1. rock-salt AgCl (space group Fm-3m): GGA-PBEsol average volume per atom 20 Å3/atom [observed: volume 21.33 Å³/atom (diffraction)]
2. TaW (space group #221): GGA-PBEsol electronic DOS in a window of about ±0.2 eV centered on the Fermi energy 0.684 states/eV per atom, avg. Fermi velocity v_F 7.137 10⁵ m/s, Hill-averaged shear modulus G_H 79.83 GPa, E_VRH 217.7 GPa, c11 391.3 GPa, c12 202.4 GPa
3. Ga3PAs2 (space group #31): r2SCAN+D3(BJ) (remark: doubtful: it includes the strain energy of another functional's geometry) E_form -0.5 eV per atom
4. NaAuRe2O8 (space group #82): AM05 calculated lowest direct bandgap 1.276 eV
5. AlGa3N4 (space group #156), under uniaxial strain of -0.75% in the [11-20] direction: GFN1-xTB (tight binding) frequency of the lowest Γ-point optical mode (negative values denote imaginary frequencies) 72.34 cm-1
6. WSSe (space group Cm): PBE+D3(BJ) average volume per atom 19 Å3/atom
7. beta-NiAl: PET-OMat-S (machine-learned potential) bulk modulus 158 GPa [observed: bulk modulus 166 GPa]
8. B1 AlN, (110) plane strained biaxially by -1.5%: HSE calculated lowest direct bandgap 7.437 eV [observed: AlN (F-43m): smallest direct gap 5.93 eV (film, spectroscopic ellipsometry)]
9. MnAu2 (space group #139), (001)-plane biaxial strain: +3%, cell clamped out of plane: revPBE net spin moment 1.4 μ_B/atom [observed: unstrained MnAu2 (tetragonal, I4/mmm): saturation moment per atom 1.13 μB (in a saturating field, field-induced ferromagnetic state, fields up to 300 kOe, pulsed-field magnetization)]
10. MoReS2Se2, sheet, +1.5% biaxial strain in its plane: r²SCAN (remark: doubtful) workfunction 4.2 eV
11. L21 TiNi2Ga, at the lattice parameters of TiNi2Al: GGA-PBEsol electronic DOS in a window of about ±0.2 eV centered on the Fermi energy 0.835 states/eV per atom, avg. Fermi velocity v_F 2.862 10⁵ m/s, largest on-site spin moment 0.000 μB
12. TiVSi4 (space group #22), at the lattice parameters of TiNbSi4: LDA calculated energy band gap 0.0 eV